formula  space group  system  measured  theory  remark  result
BaSrCu2S2F2  P4mm, No. 99  +1.2% shear strain between [110] and [001]  -  BEEF-vdW  -  calculated direct gap E_g,dir 1.682 eV
Zn4SeS2Te  I-4, No. 82  +2% biaxial strain in the (100) plane, other dimensions held  -  DFT-r2SCAN  -  calculated direct gap E_g,dir 1.878 eV
KCa2InBr6  R3, No. 146  -  -  DFT (LDA)  -  calculated direct gap E_g,dir 3.116 eV
MgZnPbSnS4  P2/m  -1.2% uniaxial strain along [010]  -  DFT-HSE06  -  calculated direct gap E_g,dir 0.847 eV
TiSO  P21212, No. 18  -  -  HISS  -  calculated direct gap E_g,dir 1.672 eV
CN  Pnnm  +2.4% biaxial strain in the (010) plane  -  DFT-r2SCAN  doubtful: the cell may not be fully relaxed  calculated direct gap E_g,dir 4.238 eV
BaAg2SiSe4  I-42m  +1.5% biaxial strain in the (001) plane  -  HISS  -  calculated direct gap E_g,dir 2.255 eV; strain energy 2.850 meV/atom; ⟨σ_∥⟩ (tension positive) 1.157 GPa
magnesium peroxide  Immm, No. 71  -  MgO2 (Pa-3): optical gap 4.41 eV (nanostructure, UV-Vis absorption)  DFT-HSE06  -  calculated direct gap E_g,dir 5.384 eV
K2CdGeS4  C2, No. 5  -  -  DFT-HSE06  -  calculated direct gap E_g,dir 3.389 eV; harmonic mean of the directional hole effective masses 1.062 m_e; G_H 8.71 GPa; E_Hill 23.53 GPa; Poisson's ratio (Hill) 0.350; longitudinal sound velocity v_l (polycrystalline) 3.583 km/s
copper(I) nitrate  R-3c, No. 167  -  -  AM05  -  calculated direct gap E_g,dir 0.677 eV
Bi2Ti4O11  C2/m  +2% biaxial strain in the (001) plane  -  DFT-HSE06  -  calculated direct gap E_g,dir 3.938 eV; strain energy 8.297 meV/atom; ⟨σ_∥⟩ (tension positive) 5.378 GPa
Mg2STe  P3m1, No. 156  at 4 GPa  -  DFT-HSE06  -  calculated direct gap E_g,dir 2.508 eV
Na2ThP2  P-3m1, No. 164  -  -  DFT-HSE06  -  calculated direct gap E_g,dir 2.259 eV
Hg3TeS2  C2  -  -  DFT-PBEsol  -  calculated direct gap E_g,dir 0.859 eV
Ca3Tl3SeS2Cl3  Cm, No. 8  -2% uniaxial strain along [100]  -  DFT (LDA)  -  calculated direct gap E_g,dir 2.655 eV
black orthorhombic cesium lead iodide  -  -2.4% uniaxial strain along [100], other dimensions held  -  AM05  -  calculated direct gap E_g,dir 2.518 eV
AlVO4  F-43m  -2% biaxial strain in the (001) plane  -  BLYP+U  -  calculated direct gap E_g,dir 3.417 eV
Na2ScInBr6  R3  -  -  DFT-HSE06  -  calculated direct gap E_g,dir 3.462 eV
AgCuMgSnTe4  I-4, No. 82  -  -  evGW0@r2SCAN  -  calculated direct gap E_g,dir 0.660 eV
Cd4Zn2Se2Te3S  P1, No. 1  +2% biaxial strain in the (100) plane, other dimensions held  -  DFT-HSE06  -  calculated direct gap E_g,dir 1.530 eV; strain energy 7.954 meV/atom; ⟨σ_∥⟩ (tension positive) 2.084 GPa
SnPb2O4  P1, No. 1  -  -  rVV10  -  calculated direct gap E_g,dir 1.916 eV
double perovskite Ba2CdWO6  Fm-3m, No. 225  -  -  HSEsol  -  calculated direct gap E_g,dir 4.826 eV
Bi2OS2  Ibam  +1.5% shear strain between [100] and [001]  Bi2OS2 (P4/nmm): optical gap 0.99 eV (from a Tauc plot that assumes a direct transition, at an unstated temperature, by diffuse reflectance, on a powder)  DFT-r2SCAN  -  calculated direct gap E_g,dir 1.831 eV
Pb2CdSnSe4  R3m, No. 160  +1.6% uniaxial strain along [0001], other dimensions held  -  SCAN  -  calculated direct gap E_g,dir 0.663 eV